Simulation summary

According to PET-OMat-S (machine-learned potential), CSi2 (I4/mmm, #139) has a volume of 16.7 Å³ per atom.

According to PBEsol, GaVCGe (R3m) (remark: doubtful) has a volume of 15.1 Å³ per atom.

According to r2SCAN, B2AlSb3 (Imm2, #44) has a volume of 21.6 Å³ per atom.

In the lab, AgAlO2 (P63/mmc) shows a volume of 11.09 Å³/atom (diffraction). According to PET-OMat-S (machine-learned potential), delafossite silver aluminate (R-3m, #166) has a volume of 11.4 Å³ per atom.